First-principles data

We ran LDA on tetragonal AgCuSe4SiZn (space group I-4, #82) and found that its theoretical band gap is 0.31 eV.

We ran r2SCAN on rhombohedral Cd4MgS3Te2 (space group R3m, #160) and found that its me* is 0.16 mₑ.

When cubic magnesium polonide (space group F-43m, #216) is calculated with PBEsol, the cell volume per atom is 36.4 Å³ per atom.

When rhombohedral erbium bismuth telluride Er2BiTe (space group R-3m, #166) (at 4.5 GPa) is calculated with PBEsol, the cell volume per atom is 28.0 Å³ per atom.

When rhombohedral hafnium niobium carbide HfNbC2 (space group R-3m, #166) (+2% biaxial strain in the (11-20) plane) is calculated with r2SCAN, the cell volume per atom is 12.2 Å³ per atom.

We ran PBEsol on tetragonal lithium manganese antimonide LiMnSb (space group P4/nmm, #129) (remark: not the ground state) and found that its formation enthalpy is -0.02 eV/atom.

We ran PBEsol on tetragonal AgCdO4P (space group I-4, #82) and found that its theoretical band gap is 1.21 eV.

When tetragonal copper aluminum tin selenide CuAlSnSe4 (space group I-4, #82) (-1% biaxial strain in the (001) plane) is calculated with DD-RSH-CAM, the theoretical minimum direct band gap is 2.091 eV.

When tetragonal intermetallic HfNi2Cu (space group I4/mmm, #139) is calculated with r2SCAN, the cell volume per atom is 13.0 Å³ per atom.

We ran DD-r²SCANH on monoclinic strontium carbide (space group C2/m, #12) (on the lattice of CaC2) and found that its theoretical band gap is 3.83 eV.

We ran optB88-vdW on trigonal S4Se6Sn4Ti (space group P3m1, #156) and found that its theoretical minimum direct band gap is 0.429 eV.

We ran r2SCAN on orthorhombic lutetium molybdenum nitride LuMoN3 (space group Ama2, #40) and found that its hole effective mass (harmonic mean over directions) is 0.780 mₑ.

We ran PET-OMAD-S+D3(BJ) (machine-learned potential) on orthorhombic Ga2S2Se (space group Imm2, #44) and found that its formation enthalpy is -0.69 eV/atom.

When monoclinic lead mercury tin selenide Pb2HgSnSe4 (space group P2/m, #10) is calculated with mBEEF, the D(E) averaged from about 0.2 eV below to about 0.2 eV above EF is 0.128 states/eV per atom.

We ran r2SCAN on MgSiF6 (space group R-3) and found that its me* is 0.56 mₑ.

When CaSrNF (space group R3m) is calculated with PBEsol, the cell volume per atom is 17.3 Å³ per atom.

When orthorhombic barium magnesium sulfide Ba2MgS3 (space group Immm, #71) is calculated with PBEsol+SOC, the theoretical minimum direct band gap is 2.072 eV.

When tetragonal AgAuBeGeS4 (space group I-4, #82) is calculated with SG4, the hole effective mass (harmonic mean over directions) is 0.228 mₑ.

We ran r²SCAN-L on orthorhombic calcium gallium silicide Ca2GaSi (space group Amm2, #38) and found that its cell volume per atom is 24.6 Å³ per atom.

We ran HSE06 on monoclinic magnesium mercury selenide MgHg2Se3 (space group Cm, #8) and found that its maximum zone-centre vibrational frequency of the computational cell is 279.5 1/cm.

When cubic intermetallic CaLi (space group Pm-3m, #221) is calculated with BEEF-vdW (remark: without LO-TO splitting), the maximum zone-center phonon frequency (no LO-TO splitting) is 201 1/cm.

We ran r2SCAN on BaGa2Se2Te2 (space group Cccm) and found that its cell volume per atom is 33.1 Å³ per atom.

When Sr2MgBN3 (space group P4/mmm) is calculated with r2SCAN, the formation enthalpy is -0.95 eV/atom.

We ran PBEsol on tetragonal silver gallium tin oxide AgGaSnO4 (space group I-4, #82) and found that its lowest optical-branch frequency at the BZ center (negative for an imaginary mode) is 40.92 1/cm.

When rhombohedral tin mercury sulfide SnHgS2 (space group R-3m, #166) is calculated with HSE06 (remark: doubtful: it relaxed to a cell whose proportions differ from the given one's by over 8%), the me* is 0.37 mₑ.

Experimentally, WSSe (P3m1) has an optical gap of 1.89 eV (film, 1 layer, 4 K, reflectance contrast and photoluminescence). We ran DD-r²SCANH on WSSe (space group P-3m1) (-2.4% biaxial strain in the (0001) plane) and found that its theoretical band gap is 1.41 eV.

We ran PBEsol on Ga4BAs3Sb2 (space group Cm) (remark: without LO-TO splitting) and found that its maximum zone-center phonon frequency (no LO-TO splitting) is 581 1/cm.

When rhombohedral AuBa2BrO2 (space group R-3m, #166) is calculated with BEEF-vdW, the Hill shear modulus is 13.45 GPa, the E_Hill is 36.00 GPa, the elastic modulus C11 is 60.78 GPa, the elastic modulus C12 is 31.78 GPa and the elastic modulus C13 is 23.11 GPa.

When triclinic BiGeMg2P3Si (space group P1, #1) is calculated with PBEsol (remark: doubtful), the static relative permittivity is 15.7.

We ran r²SCAN+D3(BJ) on orthorhombic sulfuryl chloride (space group Fdd2, #43) (at 6 GPa) and found that its maximum distance from Cl to its first-shell neighbors is 1.981 Å and its volume change is -22.10 %.

When orthorhombic Ge3Pb3Si2 (space group Pmm2, #25) is calculated with HSE06 (remark: doubtful: it includes the strain energy of another functional's geometry), the formation enthalpy is 0.30 eV/atom.

When tetragonal bismuth antimonate (space group I41/a, #88) is calculated with HSE06, the theoretical band gap is 3.79 eV.